* FeF3 (iron(III) fluoride) (No. 212): r2SCAN+U V/N 14.9 A^3/atom; vs experimental value: FeF3 (R-3c): volume = 12.98 Å³/atom (diffraction)
* BaMn3S4 (No. 11): DFT (r2SCAN) V/N 21.3 A^3/atom
* Y4As2Se3 (No. 12): r2SCAN+rVV10 V/N 26.7 A^3/atom
* MnB4 (manganese tetraboride) (No. 58): DFT (r2SCAN) V/N 7.2 A^3/atom; vs experimental value: MnB4 (C2/m): volume = 7.33 Å³/atom (diffraction)
* YV6W (No. 11): DFT (r2SCAN) V/N 16.1 A^3/atom
* Cu5InTe4 (No. 111): r2SCAN+rVV10 V/N 23.5 A^3/atom
* SnMoN (No. 129): r2SCAN+rVV10 V/N 17.1 A^3/atom
* Fe2In2Th4GeAsO10 (No. 99): DFT (r2SCAN) V/N 16.5 A^3/atom